MgPSeS2 (C2/m); r2SCAN+rVV10; Mg-projected ⟨ωph⟩ 224 cm⁻¹; P-projected ⟨ωph⟩ 409 cm⁻¹; Se-projected ⟨ωph⟩ 146 cm⁻¹; S-projected ⟨ωph⟩ 250 cm⁻¹
Sr2RhO4 (I41/acd); r2SCAN; first moment of the normalized phonon density of states 281 cm⁻¹; Debye temperature ΘD based on the mean phonon frequency ⟨ω⟩ 540 K; maximum phonon gap width Δω_max 24 cm⁻¹; zero-point vibrational energy (ZPVE) 52.3 meV atom⁻¹; specific heat cv at 298 K 0.427 J/(g K) [measured: Debye temperature = 440 K (roughly, from the low-temperature heat capacity, on a single crystal)]
chalcopyrite AgGaS2; r2SCAN; Ag-projected ⟨ωph⟩ 69 cm⁻¹; Ga-projected ⟨ωph⟩ 180 cm⁻¹; S-projected ⟨ωph⟩ 264 cm⁻¹
Sr2CoReO6 (R-3); r2SCAN+U; Sr-projected ⟨ωph⟩ 120 cm⁻¹; Co-projected ⟨ωph⟩ 206 cm⁻¹; Re-projected ⟨ωph⟩ 196 cm⁻¹; O-projected ⟨ωph⟩ 381 cm⁻¹
ZnNiSnO4 (Imma); r2SCAN+U; Zn-projected ⟨ωph⟩ 181 cm⁻¹; Ni-projected ⟨ωph⟩ 233 cm⁻¹; Sn-projected ⟨ωph⟩ 214 cm⁻¹; O-projected ⟨ωph⟩ 461 cm⁻¹
BiAu3O6 (C2/m); r2SCAN; Bi-projected ⟨ωph⟩ 90 cm⁻¹; Au-projected ⟨ωph⟩ 151 cm⁻¹; O-projected ⟨ωph⟩ 439 cm⁻¹
Bi2Te2S (P21/m); r2SCAN+rVV10; Bi-projected ⟨ωph⟩ 65 cm⁻¹; Te-projected ⟨ωph⟩ 86 cm⁻¹; S-projected ⟨ωph⟩ 200 cm⁻¹
HfCuSiAs (P4/nmm); r2SCAN; Hf-projected ⟨ωph⟩ 128 cm⁻¹; Cu-projected ⟨ωph⟩ 139 cm⁻¹; Si-projected ⟨ωph⟩ 293 cm⁻¹; As-projected ⟨ωph⟩ 190 cm⁻¹
Lu3AlO6 (Cmc21); r2SCAN; Lu-projected ⟨ωph⟩ 139 cm⁻¹; Al-projected ⟨ωph⟩ 482 cm⁻¹; O-projected ⟨ωph⟩ 450 cm⁻¹
Tl2Sr3I8 (C2/m); r2SCAN+rVV10; Tl-projected ⟨ωph⟩ 39 cm⁻¹; Sr-projected ⟨ωph⟩ 106 cm⁻¹; I-projected ⟨ωph⟩ 62 cm⁻¹
CrF3 (R-3c); r2SCAN+U; Cr-projected ⟨ωph⟩ 339 cm⁻¹; F-projected ⟨ωph⟩ 337 cm⁻¹
Cu2HgSiSe4 (Pmn21); r2SCAN; Cu-projected ⟨ωph⟩ 116 cm⁻¹; Hg-projected ⟨ωph⟩ 57 cm⁻¹; Si-projected ⟨ωph⟩ 346 cm⁻¹; Se-projected ⟨ωph⟩ 157 cm⁻¹
AgNiIrF6 (P-31c); r2SCAN+U; Ag-projected ⟨ωph⟩ 87 cm⁻¹; Ni-projected ⟨ωph⟩ 229 cm⁻¹; Ir-projected ⟨ωph⟩ 174 cm⁻¹; F-projected ⟨ωph⟩ 321 cm⁻¹
AgMnSnS4 (Imma); r2SCAN; first moment of the normalized phonon density of states 195 cm⁻¹; Debye temperature ΘD based on the mean phonon frequency ⟨ω⟩ 375 K; maximum phonon gap width Δω_max 0 cm⁻¹; zero-point vibrational energy (ZPVE) 36.3 meV atom⁻¹; specific heat cv at 298 K 0.390 J/(g K)
CrNb2O6 (C2/c); r2SCAN+U; Cr-projected ⟨ωph⟩ 235 cm⁻¹; Nb-projected ⟨ωph⟩ 248 cm⁻¹; O-projected ⟨ωph⟩ 436 cm⁻¹
LiP (P21/c); r2SCAN; Li-projected ⟨ωph⟩ 270 cm⁻¹; P-projected ⟨ωph⟩ 258 cm⁻¹